First-principles data

monoclinic Bi2SrBaS5 in Cm, +2.4% [100]/[010] shear strain by DFT-HSE06 → calculated energy gap 2.01 eV
monoclinic Sn4Ni3 in C2/m, +2.4% [010]/[100] shear strain by GAM → D(E) averaged from about 0.2 eV below to about 0.2 eV above EF 0.433 states/eV per atom, strain energy per atom 1.310 meV per atom, τ 0.952 GPa
anatase TiO2 in I41/amd, +0.5% uniaxial deformation along [110] by DFT-r2SCAN → calculated energy gap 2.51 eV; vs observed: unstrained TiO2 (anatase, I41/amd): band gap 3.2 eV
tetragonal AlIr2Ca2Si in P4mm by WC → mean atomic volume 20.4 Å^3/atom
monoclinic Al5Ag in C2/m by MACE-MPA-0 (machine-learned potential) (remark: without LO-TO splitting) → top zone-centre optical mode 258 1/cm
monoclinic Al2S3 in C2/m by DD-RSH-CAM → calculated energy gap 4.08 eV; vs observed: Al2S3 (P61): band gap 4.1 eV
tetragonal Al2InScN4 in P-4m2 by PBEsol on HSE06 bands+SOC → one-third of the trace of the electron mobility tensor at 300 K 738.0 cm² V⁻¹ s⁻¹, in-plane (basal) electron mobility at 300 K 721.1 cm² V⁻¹ s⁻¹, electron mobility parallel to c at 300 K 771.7 cm² V⁻¹ s⁻¹, mean mobility of electrons parallel to the strained plane at T = 300 K 721.1 cm² V⁻¹ s⁻¹, electron drift mobility at 300 K, perpendicular to the strain plane 771.7 cm² V⁻¹ s⁻¹, μp at 300 K (isotropic average) 32.01 cm² V⁻¹ s⁻¹
Ti2TaLi in P4/mmm by DFT-PBEsol → ρ 6.694 g/cc, mean nearest-neighbour distance 2.796 Å, a-axis length 3.134 Å, lattice parameter c 7.162 Å, average Li-site bond length (14 nearest neighbors) 3.101 Å
tetragonal Sn2ClF5 in I4mm, lattice fixed to that of Pb2ClF5 by SevenNet-0 (machine-learned potential) (remark: without LO-TO splitting) → top zone-centre optical mode 497 1/cm
3C-AlN, +0.75% uniaxial deformation along [111] by DFT-PBEsol (remark: without LO-TO splitting) → top zone-centre optical mode 649 1/cm; vs observed: AlN (F-43m): highest zone-centre phonon 646 cm⁻¹ (film, infrared spectroscopic ellipsometry)
monoclinic AgRbCsSb in P21/m by SCAN+rVV10 → hole effective mass mh* harmonically averaged over directions 1.668 m0
orthorhombic Si2CN4 in Aea2, -2.4% uniaxial deformation along [100] by DFT-HSE06 → wavenumber of the lowest-lying optical phonon at the Brillouin zone centre (negative if imaginary) 102.1 1/cm